Bi2O2Se (I4/mmm), (001) in-plane biaxial strain of +2.25% by PW91 -> calculated smallest direct gap 1.189 eV
ScInN2 (R3m) by PBE -> energy of formation -0.75 eV/atom
MoSiC2 (P-4m2) by LDA -> density of states within about 0.2 eV of the Fermi level 0.662 states/eV per atom, mean Fermi velocity 3.974 10⁵ m/s, Drude plasma energy (mean over directions) 5.440 eV, Drude plasma energy (in the basal plane) 5.696 eV, Drude plasma energy (along c) 4.889 eV, resistivity times mean free path, ρλ (mean over directions) 8.026 10⁻¹⁶ Ω m²
tetragonal ZrH2 by LDA (remark: doubtful) -> mean Fermi velocity 4.371 10⁵ m/s
MgZnSe2 (P3m1) by r²SCAN -> volume 24.5 Å³/atom
NiAgRh2 (I4/mmm) by PET-OMat-S (machine-learned potential) -> volume 14.2 Å³/atom
Y2InN3 (P-3m1), at the lattice parameters of Sc2InN3 by PBE -> calculated band gap 1.06 eV
2H-SnS2 (P-3m1), -0.5% biaxial strain in the (0001) plane by PET-OMAD-S+D3(BJ) (machine-learned potential) -> energy relative to the unstrained cell 0.483 meV/atom, mean in-plane stress, positive in tension -0.739 GPa
PtIn2 (Fm-3m) by PBE -> density of states within about 0.2 eV of the Fermi level 0.391 states/eV per atom, mean Fermi velocity 11.05 10⁵ m/s
InP by GFN1-xTB (tight binding) -> volume 26.7 Å³/atom; vs experiment: volume 25.41 Å³/atom (diffraction)
rock salt CsF by GW (G0W0@PBEsol) -> calculated band gap 8.28 eV; vs experiment: band gap 9.8 eV (rock salt, mostly low-temperature values)
LiCu2P2 (I4/mmm) by r²SCAN+rVV10 -> calculated band gap 0.00 eV
MgZn2S3 (I-4m2) by PBEsol (remark: without LO-TO splitting) -> top optical phonon 385 cm-1
ZnSe, (001) in-plane biaxial strain of +1.5% by PBEsol -> hole mass (harmonic mean over directions) 0.208 m_e, shear modulus (Hill average) 28.58 GPa, Young's modulus (Hill average) 74.39 GPa, energy relative to the unstrained cell 1.960 meV/atom, Poisson's ratio (Hill average) 0.302; vs experiment: unstrained ZnSe (F-43m): shear modulus 29 GPa (polycrystal, 298 K), Young's modulus 70.3 GPa, Poisson's ratio 0.28 (polycrystal, CVD); unstrained ZnSe (zincblende, F-43m): hole mass 0.6 m_e
3C-SiC (F-43m), uniaxial strain ε = +0.8% along [110] by PBEsol (remark: without LO-TO splitting) -> top optical phonon 788 cm-1; vs experiment: unstrained SiC (3C (zinc blende), F-43m): highest zone-centre phonon 797.5 cm⁻¹ (292 K, FTIR reflectance)
NbP (I41md), at 3 GPa by r²SCAN -> volume 15.7 Å³/atom
YScIn2N4 (I-4m2) by PBEsol -> volume 12.7 Å³/atom
TaIrCo2 (P4/mmm) by PET-OMAD-S (machine-learned potential) -> elastic constant C44 200.1 GPa, Poisson's ratio (Hill average) 0.262, longitudinal speed of sound in a polycrystal 5.544 km/s, transverse speed of sound in a polycrystal 3.149 km/s, elastic Debye temperature 447.0 K
ScAg2 (I4/mmm) by r²SCAN -> resistivity from phonons at 300 K (in the basal plane) 8.846 μΩ cm, resistivity from phonons at 300 K (along c) 9.621 μΩ cm, electron-phonon coupling constant λ 0.142, electrons' mean free path at 300 K 19.32 nm
BeZnSe2 (R3m), +0.5% biaxial strain in the (0001) plane by PBE0@PBE -> calculated smallest direct gap 4.120 eV
NiSi2 (Fm-3m), at 15 GPa by PBE -> density of states within about 0.2 eV of the Fermi level 0.288 states/eV per atom, mean Fermi velocity 6.254 10⁵ m/s
NaZnAs (P4/nmm), at the lattice parameters of NaFeAs by PBEsol -> calculated smallest direct gap 0.801 eV
TiW3Al2C2 (P3m1) by SevenNet-l3i5 (machine-learned potential) -> energy of formation -0.26 eV/atom
wurtzite BN, shear strain of +2.25% between the [11-20] and [0001] directions by PET-OMAD-S (machine-learned potential) -> mean lattice thermal conductivity at 300 K 659.9 W/(m K), lattice thermal conductivity across the c axis at 300 K 678.2 W/(m K), lattice thermal conductivity along the c axis at 300 K 623.2 W/(m K), mean lattice thermal conductivity at 300 K with a single isotope of each element 1138 W/(m K); vs experiment: unstrained BN (P63/mmc): thermal conductivity 4.8 W/(m K) (along c, 295 K, time-domain thermoreflectance); unstrained BN (cubic, F-43m): thermal conductivity 6 W/(cm K) (polycrystal); unstrained BN (hexagonal): thermal conductivity 0.62 W/(cm K), or 62 W/(m K) (in the basal plane, 293 K, pyrolytic (CVD), turbostratic)